{"formula": "As2BaGeO8", "sg": "C2/m", "case": "-3% (001) biaxial strain, out-of-plane dimension fixed", "xc": "GGA-PBEsol", "remark": "without LO-TO splitting", "highest-frequency Γ mode without LO–TO splitting [cm^-1]": 918}
{"formula": "Pt2Cu3", "sg": "R-3m", "xc": "EAM (force field)", "remark": "without LO-TO splitting", "highest-frequency Γ mode without LO–TO splitting [cm^-1]": 253}
{"formula": "HfMo3NbTa", "sg": "Cmm2", "xc": "GGA-PBEsol", "polycrystalline longitudinal elastic wave velocity v_l [km s⁻¹]": 4.925, "transverse wave speed c_T in a polycrystalline solid [km s⁻¹]": 2.296, "Debye temperature derived from elastic moduli [K]": 300.8}
{"formula": "AuCu", "sg": "I4_1/amd", "expt.": "AuCu (P4/mmm): formation enthalpy = -18 kJ/mol, or -0.093 eV/atom (320 K)", "xc": "MS1", "remark": "doubtful: it includes the strain energy of another functional's geometry", "formation energy per atom [eV/atom]": -0.1}
{"formula": "Ga3InTe10", "sg": "Cm", "xc": "PET-MAD-S 1.6+D3(BJ) (machine-learned potential)", "remark": "doubtful", "ΔE_mix vs. Cc In2Te5 and Cc Ga2Te5 [meV/atom]": 5.148}
{"formula": "PbZn3Se3Te", "sg": "Pmm2", "xc": "HSE", "computed energy gap [eV]": 1.5}
{"formula": "CdPt6Rh3Zn2", "sg": "C2/m", "xc": "HSEsol", "V/N [Å³ per atom]": 14}
{"formula": "Co3CuTa2", "sg": "R-3m", "xc": "optB86b-vdW", "density of states within about 0.2 eV of the Fermi energy [states/eV per atom]": 1.079}
{"formula": "CaFLaS2", "sg": "P4/nmm", "xc": "HISS+SOC", "V/N [Å³ per atom]": 23}
{"formula": "Th3P4-type titanium(IV) nitride", "xc": "GGA-PBEsol", "shear modulus (VRH average) [GPa]": 152.4, "Young's modulus E in the Hill approximation [GPa]": 381.0, "single-crystal elastic constant C11 [GPa]": 447.4, "single-crystal elastic constant C12 [GPa]": 157.2, "single-crystal elastic constant C44 [GPa]": 157.5, "isotropic Poisson ratio (VRH)": 0.250}
{"formula": "Al5As2N3", "sg": "R3m", "xc": "PET-OMat-S (machine-learned potential)", "V/N [Å³ per atom]": 14}
{"formula": "B2C2Mg", "sg": "Pnnm", "xc": "r²SCAN", "frequency of the lowest Γ-point optical mode (negative values denote imaginary frequencies) [cm^-1]": 152.8, "isotropic average of the lattice thermal conductivity tensor at room temperature [W m⁻¹ K⁻¹]": 47.87, "average lattice thermal conductivity of the isotopically pure crystal at room temperature [W m⁻¹ K⁻¹]": 54.83}
{"formula": "Hf3TaTi6Ir2", "sg": "R3m", "xc": "MACE-MPA-0 (machine-learned potential)", "transverse wave speed c_T in a polycrystalline solid [km s⁻¹]": 2.373, "Debye temperature derived from elastic moduli [K]": 303.2}
{"formula": "Sn2CdS2Se", "sg": "P3m1", "xc": "GGA-PBEsol", "frequency of the lowest Γ-point optical mode (negative values denote imaginary frequencies) [cm^-1]": 55.59}
{"formula": "rock-salt GaN", "sg": "Fm-3m", "expt.": "GaN (P63mc): volume = 11.52 Å³/atom (diffraction)", "xc": "GGA-PBEsol", "V/N [Å³ per atom]": 9}
{"formula": "1T-hafnium disulfide", "sg": "P-3m1", "expt.": "band gap = 1.96 eV (indirect)", "xc": "GW (G₀W₀@r²SCAN)", "computed energy gap [eV]": 2.1}